Relaxed structures from a DFT study of interstitial Ni in MgF2 (P42/mnm)

They can include metastable forms and reference structures, such as a clean host or a free molecule. Learned potentials proposed many of the starting structures, and made any amorphous part.

A periodic cell (F52Mg26Ni, charge +2, net moment 2 μB), relaxed in HSE06:
79
Lattice="9.2388 0 -3.0447 0 4.6194 -9.1341 4.6194 9.2388 0" pbc="T T T"
F 10.172 8.398 -10.651
Mg 11.546 11.464 -10.652
F 10.206 12.948 -10.717
F 8.276 5.53 -10.583
Mg 6.935 7.014 -10.647
F 8.31 10.082 -10.648
F 10.667 6.034 -9.18
F 12.482 12.461 -9.169
Ni 2.312 4.62 -9.126
Mg 4.994 4.553 -9.133
Mg 9.249 4.654 -9.09
F 6.035 6.107 -9.127
F 1.233 6.181 -9.127
F 3.234 7.801 -9.128
F 7.876 7.852 -9.128
Mg 4.622 9.239 -9.127
Mg 9.271 9.232 -9.109
F 6.009 10.678 -9.126
F 10.616 10.684 -9.105
F 8.011 12.297 -9.125
F 1.043 3.83 -7.785
F 3.58 5.41 -7.791
F 8.31 5.539 -7.612
Mg 6.968 6.986 -7.593
F 10.205 8.329 -7.608
F 5.567 8.377 -7.613
F 3.698 10.094 -7.595
F 8.339 10.075 -7.585
F 12.958 10.134 -7.615
Mg 11.6 11.528 -7.59
F 5.599 3.728 -7.547
Mg 2.318 7.097 -7.541
Mg 6.948 11.371 -7.549
F 3.204 3.207 -6.14
F 7.855 3.21 -6.077
Mg 4.622 4.598 -6.059
Mg 9.2 4.649 -6.092
F 10.621 6.025 -6.104
F 5.95 6.063 -6.129
F 3.29 7.805 -6.051
F 7.861 7.834 -6.062
Mg 4.644 9.223 -6.07
Mg 9.282 9.211 -6.074
F 10.628 10.649 -6.089
F 5.979 10.664 -6.058
Mg 2.312 2.31 -4.56
Mg 6.882 2.332 -4.576
F 0.92 3.723 -4.566
F 5.524 3.726 -4.551
F 10.143 3.784 -4.581
F 3.679 5.495 -4.586
F 8.277 5.531 -4.557
Mg 6.91 6.938 -4.585
Mg 11.514 6.873 -4.572
F 10.172 8.32 -4.554
F 8.325 10.136 -4.554
F 12.884 10.132 -4.618
Mg 2.334 6.922 -4.536
F 5.564 8.364 -4.534
F 3.264 3.195 -3.062
F 7.865 3.176 -3.06
Mg 4.599 4.636 -3.05
Mg 9.21 4.628 -3.057
F 5.954 6.055 -3.069
Mg 9.233 9.205 -3.075
Mg 4.62 9.262 -3.063
Mg 8.869 0.066 -3.032
F 1.42 1.414 -2.98
F 5.999 1.398 -2.997
F 10.606 6.008 -3.038
F 3.293 7.797 -2.991
F 7.815 7.826 -2.986
F 12.447 7.752 -3.038
Mg 2.295 2.487 -1.57
Mg 6.925 6.764 -1.579
F 5.546 3.765 -1.525
F 3.677 5.483 -1.508
F 3.58 0.791 -1.333
F 5.663 8.45 -1.327

A periodic cell (F52Mg26Ni, charge +1, net moment 1 μB), relaxed in HSE06:
79
Lattice="9.2388 0 -3.0447 0 4.6194 -9.1341 4.6194 9.2388 0" pbc="T T T"
Mg 6.934 6.993 -10.655
F 8.319 10.096 -10.669
F 10.198 12.933 -10.709
F 8.283 5.546 -10.59
F 10.163 8.384 -10.63
Mg 11.548 11.486 -10.644
Mg 4.887 4.606 -9.174
F 10.652 6.016 -9.158
Ni 2.312 4.62 -9.127
Mg 9.225 4.619 -9.093
F 6.068 6.081 -9.114
F 1.217 6.201 -9.112
F 3.223 7.828 -9.114
F 7.854 7.866 -9.127
Mg 4.622 9.239 -9.127
Mg 9.24 9.251 -9.11
F 6.02 10.651 -9.14
F 10.624 10.651 -9.109
F 8.026 12.279 -9.142
F 12.417 12.47 -9.125
F 3.63 5.471 -7.732
F 5.569 3.738 -7.584
F 8.33 5.542 -7.594
Mg 2.299 7.042 -7.56
Mg 6.966 6.971 -7.592
F 10.17 8.331 -7.606
F 5.548 8.352 -7.608
F 3.715 10.122 -7.59
F 8.311 10.113 -7.584
F 12.957 10.138 -7.598
Mg 6.887 11.451 -7.56
Mg 11.568 11.535 -7.593
F 5.409 12.87 -7.585
F 3.189 3.226 -6.126
F 7.851 3.21 -6.078
Mg 4.614 4.61 -6.086
Mg 9.227 4.625 -6.084
F 10.633 6.015 -6.101
F 5.979 6.051 -6.11
F 3.254 7.819 -6.063
F 7.849 7.844 -6.063
Mg 4.635 9.22 -6.063
Mg 9.255 9.235 -6.081
F 10.631 10.649 -6.088
F 6.015 10.612 -6.04
Mg 2.312 2.31 -4.56
Mg 6.914 2.325 -4.573
F 0.9 3.698 -4.556
F 5.525 3.722 -4.567
F 10.172 3.747 -4.581
F 3.699 5.523 -4.59
F 8.311 5.528 -4.559
Mg 6.927 6.934 -4.573
Mg 11.517 6.888 -4.573
F 10.153 8.318 -4.572
F 12.913 10.121 -4.581
F 8.344 10.161 -4.565
Mg 2.316 6.926 -4.547
F 5.544 8.337 -4.53
F 3.228 3.248 -3.08
F 7.858 3.208 -3.057
Mg 4.608 4.64 -3.057
Mg 9.241 4.608 -3.055
F 5.989 6.041 -3.057
F 12.414 7.778 -3.051
Mg 9.258 9.24 -3.072
F 1.435 1.394 -2.994
F 6.066 1.39 -3.04
F 10.627 5.994 -3.038
F 3.264 7.808 -3.01
F 7.83 7.843 -3.007
Mg 4.629 9.249 -3.034
Mg 13.595 9.254 -2.991
Mg 2.356 2.408 -1.56
Mg 6.945 6.818 -1.56
F 3.834 0.989 -1.535
F 5.528 3.737 -1.531
F 3.695 5.506 -1.512
F 5.613 8.389 -1.387

A periodic cell (F52Mg26Ni, charge -1, net moment 1 μB), relaxed in HSE06:
79
Lattice="9.2388 0 -3.0447 0 4.6194 -9.1341 4.6194 9.2388 0" pbc="T T T"
Mg 6.947 6.944 -10.669
F 8.305 10.09 -10.718
F 10.184 12.971 -10.67
F 8.301 5.509 -10.633
F 10.174 8.39 -10.582
Mg 11.536 11.535 -10.632
Ni 2.313 4.615 -9.128
Mg 9.201 4.604 -9.118
Mg 4.761 4.678 -9.114
F 6.141 6.025 -9.114
F 10.645 5.985 -9.134
F 1.061 6.391 -9.131
F 3.197 7.893 -9.13
F 7.831 7.864 -9.128
Mg 4.622 9.24 -9.128
Mg 9.192 9.293 -9.123
F 6.048 10.586 -9.124
F 10.643 10.628 -9.104
F 8.197 12.084 -9.121
F 12.35 12.499 -9.075
F 8.36 5.56 -7.595
Mg 2.321 6.939 -7.606
Mg 6.947 6.948 -7.577
Mg 11.516 6.934 -7.635
F 5.527 8.323 -7.598
F 10.099 8.319 -7.617
F 3.718 10.158 -7.599
F 12.966 10.176 -7.616
Mg 11.531 11.545 -7.589
Mg 6.909 11.558 -7.597
F 5.56 3.737 -7.545
F 3.998 5.811 -7.461
F 8.291 10.099 -7.539
F 5.226 12.667 -7.469
F 7.839 3.228 -6.079
F 3.205 3.256 -6.069
Mg 4.644 4.649 -6.053
Mg 9.24 4.627 -6.089
F 10.641 6.011 -6.11
F 7.841 7.848 -6.054
F 3.173 7.901 -6.058
F 12.342 7.883 -6.14
Mg 4.621 9.238 -6.085
Mg 9.242 9.232 -6.075
F 10.644 10.63 -6.085
F 6.134 5.979 -6.027
F 6.064 10.58 -6.047
Mg 2.312 2.31 -4.561
Mg 6.951 2.314 -4.575
F 0.876 3.684 -4.56
F 10.189 3.76 -4.624
Mg 11.535 6.912 -4.587
F 5.509 8.291 -4.577
F 10.122 8.3 -4.569
F 12.925 10.124 -4.616
F 8.367 10.176 -4.559
F 5.516 3.685 -4.549
F 8.382 5.541 -4.549
F 3.733 5.569 -4.542
Mg 6.964 6.925 -4.53
F 1.419 1.366 -3.05
F 6.129 1.361 -3.089
F 7.84 3.231 -3.061
F 3.179 3.28 -3.074
F 6.071 5.958 -3.062
F 12.342 7.834 -3.051
Mg 4.597 9.211 -3.067
Mg 13.727 9.175 -3.051
Mg 4.623 4.622 -3.036
Mg 9.287 4.569 -3.042
F 10.65 5.995 -3.038
F 7.837 7.875 -3.033
Mg 9.279 9.256 -3.046
F 5.236 8.043 -1.664
F 4.013 1.19 -1.647
Mg 2.334 2.304 -1.524
F 5.525 3.701 -1.521
F 3.716 5.536 -1.523
Mg 6.922 6.926 -1.513

A periodic cell (F52Mg26Ni, charge -2), relaxed in HSE06 with forces of up to 0.15 eV/Å left:
79
Lattice="9.2388 0 -3.0447 0 4.6194 -9.1341 4.6194 9.2388 0" pbc="T T T"
F 8.15 9.97 -10.902
F 8.312 5.496 -10.676
Mg 6.938 6.912 -10.67
F 10.221 12.967 -10.719
F 10.149 8.469 -10.561
Mg 11.57 11.537 -10.644
F 8.566 11.578 -9.251
Mg 4.609 4.514 -9.159
Mg 4.677 9.263 -9.151
Mg 9.075 9.508 -9.169
Mg 9.211 4.627 -9.143
F 6.073 5.976 -9.129
F 10.623 6.051 -9.132
F 1.113 6.45 -9.092
F 3.218 7.938 -9.137
F 7.805 7.874 -9.14
F 10.805 10.549 -9.111
F 6.082 10.608 -9.133
F 12.354 12.526 -9.077
Ni 2.29 4.762 -8.772
F 10.072 8.361 -7.65
Mg 7.039 11.711 -7.685
F 8.349 5.553 -7.613
Mg 6.92 6.928 -7.606
Mg 11.494 6.987 -7.643
Mg 2.315 7.079 -7.574
F 5.532 8.33 -7.602
F 3.755 10.174 -7.636
F 13.011 10.216 -7.604
Mg 11.539 11.552 -7.602
F 5.554 3.737 -7.545
F 5.208 12.669 -7.458
F 3.927 5.893 -7.407
F 8.204 10.057 -7.441
F 7.852 3.221 -6.091
Mg 9.249 4.627 -6.11
Mg 4.618 4.677 -6.077
F 10.631 6.034 -6.123
F 7.852 7.793 -6.054
F 12.336 7.907 -6.147
Mg 9.233 9.203 -6.085
Mg 4.66 9.296 -6.099
F 6.062 10.64 -6.05
F 10.649 10.621 -6.098
F 3.255 3.253 -5.995
F 6.117 5.982 -6.037
F 3.181 7.98 -6.03
F 10.212 3.748 -4.655
Mg 2.322 2.306 -4.559
Mg 6.954 2.299 -4.593
F 0.892 3.709 -4.572
F 5.539 3.707 -4.566
F 8.377 5.513 -4.582
Mg 11.546 6.904 -4.598
F 5.534 8.319 -4.602
F 10.139 8.292 -4.585
F 12.96 10.12 -4.617
F 8.369 10.152 -4.565
F 3.708 5.592 -4.546
Mg 6.959 6.906 -4.519
F 6.123 1.354 -3.117
F 7.867 3.154 -3.096
F 3.196 3.276 -3.067
Mg 9.284 4.528 -3.077
Mg 4.637 4.64 -3.055
F 6.025 6.01 -3.078
F 10.65 5.991 -3.052
F 12.377 7.821 -3.079
Mg 4.613 9.217 -3.088
Mg 9.296 9.25 -3.07
F 1.438 1.363 -3.037
F 7.859 7.882 -3.049
F 3.994 1.159 -1.701
F 5.255 8.059 -1.714
Mg 2.371 2.251 -1.489
F 5.528 3.688 -1.546
F 3.723 5.54 -1.536
Mg 7.002 7.087 -1.411
Mg 4.592 9.112 -0.049

A periodic cell (F52Mg26Ni, charge +4), relaxed in HSE06 with forces of up to 0.39 eV/Å left:
79
Lattice="9.2388 0 -3.0447 0 4.6194 -9.1341 4.6194 9.2388 0" pbc="T T T"
F 10.266 13.015 -10.81
F 10.16 8.416 -10.694
Mg 11.565 11.38 -10.667
F 8.277 5.585 -10.566
Mg 6.992 7.158 -10.585
F 8.312 10.077 -10.617
Mg 5.163 4.545 -9.162
F 10.671 6.058 -9.207
F 6.006 6.187 -9.152
F 7.944 12.415 -9.151
F 12.451 12.513 -9.232
Ni 2.285 4.603 -9.146
Mg 9.229 4.723 -9.068
F 1.323 6.057 -9.145
F 3.24 7.753 -9.138
F 7.918 7.883 -9.07
Mg 4.626 9.22 -9.115
Mg 9.321 9.231 -9.102
F 6.019 10.678 -9.115
F 10.577 10.752 -9.128
F 1.276 3.874 -7.909
F 3.39 5.322 -7.946
F 12.926 10.135 -7.655
F 8.275 5.565 -7.616
Mg 6.979 7.024 -7.561
F 5.608 8.413 -7.606
F 10.285 8.361 -7.618
F 3.664 10.01 -7.585
F 8.403 10.093 -7.598
Mg 11.605 11.54 -7.622
F 5.564 3.743 -7.542
Mg 2.312 7.171 -7.516
Mg 6.962 11.278 -7.512
F 3.22 3.181 -6.154
F 7.871 3.26 -6.157
F 5.897 6.072 -6.158
Mg 9.195 4.697 -6.114
F 10.612 6.052 -6.119
Mg 4.66 9.208 -6.062
Mg 9.347 9.221 -6.096
F 10.653 10.7 -6.085
Mg 4.649 4.542 -5.991
F 3.352 7.754 -6.05
F 7.906 7.842 -6.03
F 5.939 10.692 -6.044
Mg 6.947 2.464 -4.662
Mg 2.304 2.321 -4.565
F 0.928 3.762 -4.587
F 10.1 3.811 -4.577
F 3.652 5.447 -4.586
F 8.224 5.524 -4.57
Mg 11.542 6.797 -4.598
Mg 6.869 6.938 -4.608
F 8.341 10.123 -4.571
F 12.906 10.193 -4.649
F 5.545 3.73 -4.503
Mg 2.369 6.919 -4.534
F 5.584 8.404 -4.513
F 10.332 8.387 -4.539
Mg 9.174 9.113 -3.174
F 3.311 3.138 -3.064
F 7.875 3.18 -3.065
Mg 9.18 4.674 -3.071
F 10.565 6.043 -3.055
F 5.889 6.073 -3.097
Mg 4.587 9.322 -3.1
F 6.13 1.313 -3.008
F 1.419 1.433 -2.969
Mg 4.574 4.632 -3.044
F 12.533 7.622 -3.04
F 3.355 7.78 -2.955
F 7.818 7.764 -2.977
Mg 12.36 9.441 -3.043
Mg 2.256 2.576 -1.601
Mg 6.886 6.662 -1.617
F 5.572 3.808 -1.532
F 3.639 5.398 -1.495
F 3.399 0.69 -1.229
F 5.882 8.487 -1.238

A periodic cell (F52Mg26Ni, charge +4), relaxed in HSE06 with forces of up to 0.11 eV/Å left:
79
Lattice="9.2388 0 -3.0447 0 4.6194 -9.1341 4.6194 9.2388 0" pbc="T T T"
F 10.304 13.025 -10.762
F 10.163 8.406 -10.663
Mg 11.56 11.397 -10.655
F 8.266 5.602 -10.556
Mg 6.984 7.155 -10.588
F 8.297 10.08 -10.632
Mg 5.006 4.622 -9.18
Mg 9.308 4.639 -9.179
F 1.312 6.096 -9.15
F 10.662 6.079 -9.17
F 12.509 12.46 -9.211
Ni 2.207 4.599 -9.14
F 6.023 6.183 -9.143
F 3.251 7.78 -9.132
F 7.913 7.889 -9.056
Mg 4.62 9.23 -9.121
Mg 9.291 9.261 -9.103
F 6.007 10.653 -9.118
F 10.591 10.722 -9.115
F 7.877 12.407 -9.15
F 3.434 5.351 -7.898
F 1.161 3.809 -7.734
F 8.323 5.539 -7.651
F 5.575 3.77 -7.598
Mg 6.967 6.993 -7.585
F 5.597 8.391 -7.585
F 10.25 8.373 -7.589
F 3.674 10.029 -7.577
F 8.356 10.106 -7.572
F 12.939 10.125 -7.589
Mg 11.601 11.556 -7.64
Mg 2.319 7.129 -7.541
Mg 6.897 11.344 -7.517
F 7.879 3.268 -6.164
F 5.937 6.061 -6.151
F 3.235 3.162 -6.128
Mg 4.607 4.566 -6.067
Mg 9.25 4.655 -6.125
F 10.611 6.057 -6.131
F 3.322 7.783 -6.051
Mg 9.329 9.253 -6.064
F 10.639 10.719 -6.101
F 7.915 7.817 -6.045
Mg 4.639 9.219 -6.048
F 5.96 10.651 -6.013
Mg 6.933 2.467 -4.657
F 12.877 10.199 -4.658
Mg 2.331 2.301 -4.561
F 0.957 3.749 -4.596
F 5.535 3.751 -4.564
F 10.149 3.79 -4.584
F 3.661 5.48 -4.607
F 8.264 5.507 -4.607
Mg 11.531 6.808 -4.585
Mg 6.893 6.914 -4.587
F 8.343 10.11 -4.552
Mg 2.363 6.94 -4.545
F 5.584 8.368 -4.518
F 10.304 8.395 -4.512
F 3.309 3.159 -3.08
F 7.867 3.201 -3.074
Mg 4.586 4.632 -3.064
Mg 9.209 4.649 -3.062
F 5.921 6.049 -3.103
Mg 9.157 9.161 -3.08
F 6.143 1.332 -3.014
F 1.43 1.439 -2.99
F 10.568 6.034 -3.049
F 12.514 7.626 -3.045
F 7.846 7.741 -3.009
F 3.328 7.79 -2.972
Mg 4.657 9.28 -3.02
Mg 12.377 9.447 -3.034
Mg 2.317 2.509 -1.588
Mg 6.872 6.71 -1.601
F 5.56 3.798 -1.541
F 3.645 5.421 -1.523
F 3.536 0.737 -1.339
F 5.805 8.46 -1.344

A periodic cell (F52Mg26Ni, charge +3, net moment 1 μB), relaxed in HSE06 with forces of up to 0.33 eV/Å left:
79
Lattice="9.2388 0 -3.0447 0 4.6194 -9.1341 4.6194 9.2388 0" pbc="T T T"
F 10.289 13.018 -10.759
F 10.162 8.409 -10.677
Mg 11.563 11.395 -10.651
F 8.276 5.6 -10.558
Mg 6.988 7.154 -10.582
F 8.301 10.085 -10.632
Mg 5.014 4.621 -9.174
F 10.674 6.072 -9.189
F 7.875 12.416 -9.153
F 12.502 12.46 -9.224
Ni 2.208 4.595 -9.14
Mg 9.3 4.649 -9.142
F 1.311 6.085 -9.149
F 6.023 6.185 -9.147
F 3.249 7.773 -9.134
F 7.906 7.898 -9.073
Mg 4.628 9.22 -9.114
Mg 9.297 9.251 -9.096
F 6.008 10.66 -9.123
F 10.589 10.725 -9.12
F 3.427 5.349 -7.917
F 1.159 3.809 -7.74
F 8.321 5.538 -7.662
F 5.565 3.759 -7.599
Mg 7.001 6.992 -7.57
F 5.601 8.385 -7.6
F 10.256 8.377 -7.601
F 3.68 10.026 -7.58
F 8.361 10.117 -7.588
F 12.944 10.12 -7.61
Mg 11.611 11.546 -7.633
Mg 2.316 7.134 -7.535
Mg 6.909 11.341 -7.515
F 7.868 3.263 -6.159
F 5.928 6.059 -6.158
F 3.237 3.172 -6.134
Mg 4.621 4.57 -6.053
Mg 9.219 4.675 -6.134
F 10.611 6.054 -6.118
F 3.329 7.772 -6.055
Mg 9.322 9.241 -6.077
F 10.635 10.716 -6.095
F 7.914 7.833 -6.039
Mg 4.658 9.203 -6.048
F 5.968 10.651 -6.023
Mg 6.931 2.469 -4.668
F 12.889 10.203 -4.661
Mg 2.318 2.313 -4.562
F 0.954 3.744 -4.584
F 10.139 3.788 -4.584
F 3.657 5.476 -4.604
F 8.255 5.505 -4.585
Mg 11.523 6.811 -4.591
Mg 6.899 6.921 -4.609
F 5.529 3.747 -4.541
Mg 2.35 6.939 -4.537
F 5.586 8.368 -4.512
F 10.3 8.4 -4.503
F 8.349 10.13 -4.545
F 3.306 3.162 -3.07
F 7.871 3.184 -3.07
Mg 4.573 4.647 -3.062
Mg 9.2 4.656 -3.072
F 5.919 6.054 -3.1
Mg 9.155 9.16 -3.088
F 6.157 1.32 -3.007
F 1.433 1.427 -2.981
F 10.573 6.033 -3.043
F 12.511 7.63 -3.042
F 3.331 7.783 -2.956
F 7.838 7.751 -2.998
Mg 4.639 9.275 -3.048
Mg 12.408 9.451 -3.039
Mg 2.303 2.514 -1.591
Mg 6.876 6.712 -1.606
F 5.555 3.792 -1.546
F 3.649 5.422 -1.503
F 3.538 0.744 -1.337
F 5.802 8.464 -1.324

A periodic cell (F52Mg26Ni, charge +4), relaxed in DD-RSH-CAM with forces of up to 0.25 eV/Å left:
79
Lattice="9.2388 0 -3.0447 0 4.6194 -9.1341 4.6194 9.2388 0" pbc="T T T"
F 10.238 13.014 -10.803
F 10.138 8.41 -10.688
Mg 11.562 11.374 -10.668
F 8.266 5.582 -10.562
Mg 6.989 7.166 -10.581
F 8.326 10.076 -10.623
Mg 5.2 4.549 -9.159
F 1.397 6.026 -9.154
F 10.664 6.07 -9.208
F 12.408 12.532 -9.221
Ni 2.311 4.593 -9.148
Mg 9.206 4.746 -9.053
F 6.046 6.176 -9.147
F 3.197 7.784 -9.141
F 7.901 7.891 -9.072
Mg 4.628 9.226 -9.115
Mg 9.315 9.228 -9.101
F 6.066 10.663 -9.11
F 10.601 10.73 -9.129
F 7.935 12.44 -9.145
F 3.377 5.311 -7.973
F 1.35 3.887 -7.934
F 12.944 10.154 -7.666
F 8.287 5.581 -7.6
Mg 6.977 7.033 -7.554
F 5.577 8.393 -7.609
F 10.255 8.351 -7.614
F 3.698 10.046 -7.594
F 8.415 10.09 -7.598
Mg 11.6 11.536 -7.622
F 5.555 3.749 -7.542
Mg 2.291 7.18 -7.52
Mg 6.986 11.28 -7.502
F 7.851 3.261 -6.154
F 3.233 3.166 -6.132
Mg 9.191 4.697 -6.109
F 10.633 6.034 -6.123
F 5.924 6.059 -6.146
F 3.308 7.786 -6.059
Mg 4.657 9.21 -6.071
Mg 9.339 9.223 -6.097
F 10.661 10.701 -6.091
Mg 4.665 4.532 -5.977
F 7.877 7.85 -6.029
F 5.981 10.664 -6.044
Mg 6.942 2.461 -4.664
F 12.893 10.182 -4.66
Mg 2.299 2.322 -4.562
F 0.899 3.765 -4.6
F 10.078 3.81 -4.577
F 3.683 5.464 -4.589
F 8.241 5.53 -4.57
Mg 11.538 6.794 -4.604
Mg 6.865 6.932 -4.605
F 10.297 8.363 -4.558
F 5.533 3.718 -4.494
Mg 2.364 6.92 -4.538
F 5.55 8.388 -4.518
F 8.357 10.112 -4.55
Mg 9.181 9.071 -3.185
F 3.263 3.178 -3.062
F 7.856 3.183 -3.063
Mg 9.179 4.674 -3.072
F 5.923 6.047 -3.085
F 10.582 6.021 -3.056
Mg 4.567 9.33 -3.121
F 6.17 1.291 -3.019
F 1.407 1.448 -2.975
Mg 4.575 4.635 -3.038
F 7.815 7.747 -2.99
F 12.453 7.651 -3.041
F 3.322 7.795 -2.969
Mg 12.377 9.461 -3.043
Mg 2.233 2.586 -1.604
Mg 6.907 6.657 -1.615
F 5.548 3.79 -1.524
F 3.674 5.432 -1.494
F 3.389 0.668 -1.201
F 5.958 8.492 -1.216

A periodic cell (F52Mg26Ni, charge +3, net moment 3 μB), relaxed in DD-RSH-CAM with forces of up to 0.35 eV/Å left:
79
Lattice="9.2388 0 -3.0447 0 4.6194 -9.1341 4.6194 9.2388 0" pbc="T T T"
F 10.342 13.118 -10.815
F 8.152 5.493 -10.67
F 10.188 8.44 -10.673
Mg 6.995 7.135 -10.599
F 8.327 10.064 -10.633
Mg 11.602 11.347 -10.643
Mg 5.021 4.613 -9.166
Mg 9.24 4.679 -9.185
F 10.648 6.092 -9.227
F 1.402 6.225 -9.162
F 7.925 12.386 -9.164
F 12.492 12.435 -9.218
Ni 2.129 4.582 -9.144
F 6.037 6.173 -9.144
F 3.281 7.816 -9.145
F 7.929 7.859 -9.094
Mg 4.673 9.226 -9.107
Mg 9.311 9.231 -9.099
F 6.059 10.653 -9.109
F 10.615 10.713 -9.121
F 3.45 5.339 -7.929
F 1.237 3.817 -7.745
F 8.318 5.542 -7.674
F 5.583 3.77 -7.596
Mg 7.005 6.998 -7.574
Mg 2.332 7.159 -7.558
F 5.62 8.386 -7.585
F 10.254 8.37 -7.586
F 3.722 10.01 -7.571
F 8.392 10.078 -7.585
F 12.963 10.119 -7.592
Mg 11.619 11.539 -7.627
Mg 6.982 11.326 -7.516
F 7.883 3.245 -6.152
Mg 9.212 4.69 -6.153
F 3.26 3.153 -6.117
Mg 4.631 4.575 -6.056
F 5.954 6.068 -6.149
F 10.61 6.076 -6.112
F 3.318 7.78 -6.057
Mg 9.337 9.248 -6.07
F 10.646 10.724 -6.089
F 7.929 7.818 -6.026
Mg 4.678 9.2 -6.029
F 6.001 10.651 -6.039
Mg 6.948 2.483 -4.658
Mg 2.287 2.334 -4.563
F 0.931 3.776 -4.622
F 5.542 3.764 -4.561
F 10.138 3.85 -4.606
F 3.676 5.472 -4.598
F 8.265 5.511 -4.594
Mg 11.56 6.766 -4.587
Mg 2.349 6.925 -4.553
Mg 6.893 6.917 -4.6
F 8.32 10.106 -4.56
F 12.778 10.122 -4.576
F 5.573 8.371 -4.484
F 10.387 8.492 -4.372
F 3.289 3.166 -3.071
F 7.856 3.214 -3.071
Mg 4.607 4.63 -3.062
Mg 9.202 4.659 -3.076
F 5.961 6.031 -3.085
Mg 9.05 9.205 -3.061
Mg 11.968 9.323 -3.07
F 6.015 1.445 -3.003
F 1.409 1.465 -2.959
F 10.586 6.027 -3.04
F 12.496 7.577 -3.031
F 7.856 7.727 -3.007
F 3.293 7.774 -2.961
Mg 4.601 9.278 -3.003
Mg 2.279 2.58 -1.576
Mg 6.921 6.691 -1.596
F 5.582 3.801 -1.53
F 3.688 5.409 -1.514
F 5.843 8.429 -1.395
F 3.488 0.684 -1.301

A periodic cell (F52Mg26Ni, charge +2, net moment 2 μB), relaxed in DD-RSH-CAM:
79
Lattice="9.2388 0 -3.0447 0 4.6194 -9.1341 4.6194 9.2388 0" pbc="T T T"
F 10.199 12.957 -10.702
F 8.282 5.521 -10.598
Mg 6.935 7.013 -10.65
F 10.162 8.404 -10.649
F 8.32 10.076 -10.65
Mg 11.547 11.466 -10.65
F 10.668 6.051 -9.18
F 12.472 12.463 -9.165
Ni 2.312 4.62 -9.126
Mg 4.996 4.569 -9.131
Mg 9.246 4.665 -9.092
F 6.062 6.096 -9.128
F 1.258 6.184 -9.13
F 3.207 7.818 -9.129
F 7.863 7.849 -9.129
Mg 4.622 9.239 -9.127
Mg 9.269 9.228 -9.107
F 6.037 10.661 -9.125
F 10.631 10.679 -9.108
F 7.986 12.296 -9.123
F 1.045 3.843 -7.8
F 3.577 5.399 -7.803
F 5.592 3.736 -7.558
F 8.322 5.54 -7.612
Mg 6.967 6.985 -7.591
F 10.195 8.329 -7.607
F 5.552 8.373 -7.612
F 3.709 10.099 -7.599
F 8.351 10.066 -7.582
F 12.967 10.135 -7.614
Mg 11.598 11.524 -7.589
Mg 2.304 7.109 -7.544
Mg 6.964 11.359 -7.549
F 3.206 3.187 -6.137
F 7.844 3.208 -6.08
Mg 4.625 4.591 -6.057
Mg 9.199 4.651 -6.095
F 10.633 6.029 -6.102
F 5.965 6.057 -6.125
F 3.267 7.816 -6.058
F 7.849 7.83 -6.063
Mg 4.642 9.226 -6.071
Mg 9.283 9.208 -6.07
F 6.003 10.652 -6.063
F 10.639 10.651 -6.085
Mg 2.312 2.31 -4.56
Mg 6.884 2.336 -4.576
F 0.911 3.732 -4.574
F 5.514 3.725 -4.552
F 10.131 3.793 -4.583
F 3.694 5.496 -4.587
F 8.287 5.53 -4.559
Mg 6.909 6.938 -4.584
Mg 11.515 6.874 -4.574
F 10.16 8.319 -4.554
F 12.891 10.124 -4.607
Mg 2.334 6.922 -4.536
F 5.549 8.364 -4.534
F 8.332 10.127 -4.546
F 3.24 3.207 -3.057
F 7.851 3.181 -3.058
Mg 4.601 4.634 -3.05
Mg 9.212 4.632 -3.058
F 5.976 6.043 -3.062
Mg 9.237 9.194 -3.074
Mg 4.617 9.269 -3.064
F 1.418 1.433 -2.983
F 6.009 1.397 -3
F 10.619 6.011 -3.037
F 3.278 7.803 -2.995
F 7.814 7.809 -2.985
F 12.42 7.763 -3.038
Mg 13.487 9.29 -3.034
Mg 2.279 2.5 -1.571
Mg 6.939 6.752 -1.577
F 5.534 3.76 -1.522
F 3.691 5.486 -1.508
F 3.578 0.778 -1.319
F 5.667 8.46 -1.315

A periodic cell (F52Mg26Ni, charge +1, net moment 1 μB), relaxed in DD-RSH-CAM with forces of up to 0.11 eV/Å left:
79
Lattice="9.2388 0 -3.0447 0 4.6194 -9.1341 4.6194 9.2388 0" pbc="T T T"
Mg 6.937 6.991 -10.656
F 8.323 10.088 -10.666
F 10.197 12.953 -10.686
F 8.285 5.526 -10.613
F 10.159 8.391 -10.633
Mg 11.544 11.488 -10.643
Mg 4.885 4.61 -9.154
F 10.657 6.035 -9.162
Ni 2.312 4.62 -9.127
Mg 9.235 4.621 -9.108
F 6.082 6.069 -9.123
F 1.239 6.215 -9.115
F 3.208 7.838 -9.124
F 7.847 7.857 -9.128
Mg 4.622 9.239 -9.127
Mg 9.245 9.245 -9.11
F 6.035 10.641 -9.13
F 10.636 10.653 -9.109
F 8.004 12.264 -9.139
F 12.429 12.455 -9.129
F 3.66 5.479 -7.726
F 5.571 3.744 -7.584
F 8.338 5.533 -7.609
Mg 2.293 7.048 -7.568
Mg 6.963 6.966 -7.593
F 10.165 8.333 -7.602
F 5.538 8.354 -7.608
F 3.722 10.124 -7.595
F 8.324 10.092 -7.578
F 12.969 10.136 -7.598
Mg 6.914 11.432 -7.562
Mg 11.574 11.531 -7.592
F 5.463 12.923 -7.615
F 3.194 3.206 -6.124
F 7.842 3.208 -6.078
Mg 4.616 4.611 -6.083
Mg 9.222 4.634 -6.092
F 5.997 6.048 -6.106
F 10.642 6.026 -6.099
F 3.236 7.829 -6.071
F 7.841 7.834 -6.066
Mg 4.633 9.223 -6.065
Mg 9.26 9.225 -6.073
F 6.023 10.621 -6.051
F 10.64 10.652 -6.087
Mg 2.312 2.31 -4.56
Mg 6.908 2.329 -4.573
F 0.899 3.712 -4.562
F 5.513 3.724 -4.567
F 10.157 3.767 -4.588
F 3.709 5.519 -4.585
F 8.317 5.527 -4.562
Mg 2.317 6.925 -4.551
Mg 6.926 6.934 -4.569
Mg 11.519 6.894 -4.572
F 10.144 8.326 -4.556
F 8.344 10.148 -4.558
F 12.912 10.116 -4.581
F 5.534 8.34 -4.535
F 3.22 3.238 -3.069
F 7.847 3.207 -3.056
Mg 4.61 4.636 -3.055
Mg 9.237 4.615 -3.055
Mg 9.246 9.239 -3.057
F 1.43 1.415 -2.997
F 6.052 1.404 -3.036
F 6.007 6.03 -3.049
F 10.635 6.003 -3.037
F 3.246 7.812 -3.014
F 7.824 7.825 -3.003
F 12.399 7.79 -3.042
Mg 4.628 9.248 -3.037
Mg 13.597 9.25 -3.012
Mg 2.329 2.428 -1.559
Mg 6.95 6.812 -1.552
F 3.78 0.936 -1.506
F 5.521 3.736 -1.526
F 3.705 5.505 -1.512
F 5.583 8.381 -1.394
